DFT results

monoclinic SnSi₂O₆ [#5]; rigid-ion Morse (force field); volume 14.8 Å³ per atom
trigonal Pb₂SnCGe₂ [#156]; rev-vdW-DF2; density 7.504 g/cm³; mean distance to the nearest neighbour 2.543 Å; lattice constant a 3.647 Å; lattice constant c 13.26 Å; mean distance from the Pb site to its first shell of neighbours 2.827 Å
rock-salt NaCl; PET-OMAD-S (machine-learned potential) (remark: without LO-TO splitting); highest zone-center phonon 166 cm⁻¹; vs lab value: NaCl (Fm-3m): highest zone-centre phonon = 164 cm⁻¹ (film, far-infrared transmission)
tetragonal Co₂WTi [#123]; MACE-MPA-0 (machine-learned potential); shear modulus (Hill average) 84.48 GPa; Young's modulus (Hill average) 224.8 GPa; elastic constant C11 355.4 GPa; elastic constant C12 139.0 GPa; elastic constant C13 185.8 GPa; elastic constant C33 261.4 GPa